Computed values

RPBE run on PbGe [F-43m], neutral lead vacancy defect, 32-atom cell, Pb-rich (remark: doubtful: it includes the strain energy of another functional's geometry) finished: formation energy = 0.91 eV
LAK run on Al₃P₂As [P1], neutral interstitial aluminum, 24-atom cell (remark: doubtful) finished: net spin moment of the cell = 0.334 μB, largest spin moment on one atom = 0.010 μB
HSE06@PBE run on sodium antimonite [C2/c] finished: computed widest gap near the Fermi level = 2.268 eV, computed gap between filled and empty levels = 2.268 eV
DFT-PBE run on Sc2PBr3 [P4/mmm], S substituting for P, 1 in 4 finished: lattice constant a = 5.368 Å, lattice constant c = 5.319 Å, mean distance from the doped site to its 4 nearest neighbours = 2.767 Å, change in volume per atom = -0.167 %
DFT-PBEsol run on tongbaite (chrome carbide), phosphorus-on-carbon substitution (7-fold site), 12.5% P finished: density of states within about 0.4 eV of the Fermi level = 0.781 states/eV per atom
DFT-PBEsol run on Ta2V [I4/mmm] finished: lattice constant a = 3.167 Å, lattice constant c = 9.628 Å, density = 14.20 g/cm³, mean distance to the nearest neighbour = 2.712 Å, shortest distance between two atoms = 2.712 Å
DFT-r2SCAN run on InGa₂SbBi₂ [P3m1], neutral antimony vacancy defect, 24-atom cell finished: density of states within about 0.4 eV of the Fermi level = 0.217 states/eV per atom
PBE0@PBE run on Sn₃SiO₈ [R-3] finished: computed widest gap near the Fermi level = 3.256 eV, computed gap between filled and empty levels = 3.256 eV
rev-vdW-DF2 run on graphite (carbon) [P6₃/mmc] finished: volume = 8.7 Å³ per atom; vs lab value: volume 8.82 Å³/atom (diffraction)
DFT-PBEsol run on (11-20)-oriented NaCs₂Br₃ surface [P-3m1], 7.1 Å film finished: electron affinity = 1.67 eV
DFT-PBEsol run on MoNbW₂Ge₂Si₆ [Pm] finished: density of states within about 0.4 eV of the Fermi level = 0.235 states/eV per atom, energy of mixing from WMoGeSi3 and WNbGeSi3 in the Pm structure = 2.220 meV/atom
HSE06@PBE run on (10-10)-oriented Ga₃PAs₂ surface [P6₃mc], 3.4 Å film finished: ionization energy = 5.73 eV
revPBE run on IrPtAg2 [Pmm2] (remark: doubtful: it includes the strain energy of another functional's geometry) finished: energy of mixing from IrAg and PtAg in the P-6m2 structure = 24.56 meV/atom
DFT-PBE run on (101)-oriented dicobalt boride surface [I4/mcm], 6.5 Å film finished: mean distance to the nearest neighbour = 2.047 Å, distance between the film's outermost nuclei = 5.242 Å, shortest distance between two atoms = 1.983 Å
DFT (LDA) run on Sc₄O₃SeS₂ [C2] (remark: doubtful: it includes the strain energy of another functional's geometry) finished: energy of mixing from Sc4O3S3 and Sc4O3Se3 in the R32 structure = 1.752 meV/atom
HSE06@PBE run on BiAsSe₂Te [R3m] finished: computed smallest direct gap = 0.766 eV